Computed values

crystal & space group & case & method & result & experiment \\
\hline
PdCs$_{2}$H$_{6}$ & Fm-3m & - & sX-LDA & computed smallest valence-to-conduction band gap at the same k-point 3.630 eV & - \\
Ge2STeSe2 & Cm & on the lattice of Si2STeSe2 & r2SCAN+D3(BJ) & computed smallest valence-to-conduction band gap at the same k-point 0.929 eV & - \\
Y$_{2}$Sc$_{3}$N$_{5}$ & I4/mmm & - & HSE06 & computed smallest valence-to-conduction band gap at the same k-point 1.070 eV & - \\
PbRhNb & F-43m & - & r2SCAN & computed smallest valence-to-conduction band gap at the same k-point 1.267 eV & - \\
2H-CuScO$_{2}$ & - & +1.12% shear deformation between [0001] and [11-20] & HSE06 & computed smallest valence-to-conduction band gap at the same k-point 3.772 eV & unstrained CuScO2 (3-layer polytype, R-3m): optical gap 3.88 eV (powder, UV-vis absorption spectra) \\
CoPS$_{4}$ & C2/m & - & rVV10 & computed smallest valence-to-conduction band gap at the same k-point 0.924 eV & - \\
SnHgLi$_{2}$SeTe$_{3}$ & Cm & +1.6% [010] uniaxial strain & r2SCAN & computed smallest valence-to-conduction band gap at the same k-point 0.758 eV & - \\
Hg$_{3}$MgSe$_{2}$Te$_{2}$ & Cmm2 & - & HSE06 & computed smallest valence-to-conduction band gap at the same k-point 0.642 eV; hole effective mass m$_{h}$* harmonically averaged over directions 0.160 m₀ & - \\
Cd$_{4}$SSe$_{2}$Te & P-4m2 & pressurized to 2 GPa & B1WC & computed smallest valence-to-conduction band gap at the same k-point 1.330 eV & - \\
Ba3B2Ti3O12 & P-62m & - & LDA & computed smallest valence-to-conduction band gap at the same k-point 2.509 eV & - \\
Li$_{2}$NaSb & R3m & - & B3PW91 & computed smallest valence-to-conduction band gap at the same k-point 1.540 eV & - \\
ZnMgSe$_{2}$ & P-4m2 & - & HSE06 & computed smallest valence-to-conduction band gap at the same k-point 2.881 eV & - \\
GaAlZn$_{2}$Ag$_{2}$Te$_{6}$ & P1 & - & HSE06 & computed smallest valence-to-conduction band gap at the same k-point 1.151 eV & - \\
CaK$_{2}$Cl$_{4}$ & C2/m & - & HSE06 & computed smallest valence-to-conduction band gap at the same k-point 6.475 eV & - \\
TlZnCsCl$_{4}$ & I4mm & - & DSH & computed smallest valence-to-conduction band gap at the same k-point 6.637 eV & - \\
SrBa$_{2}$SeO$_{6}$ & Fm-3m & - & AM05 & computed smallest valence-to-conduction band gap at the same k-point 2.079 eV & - \\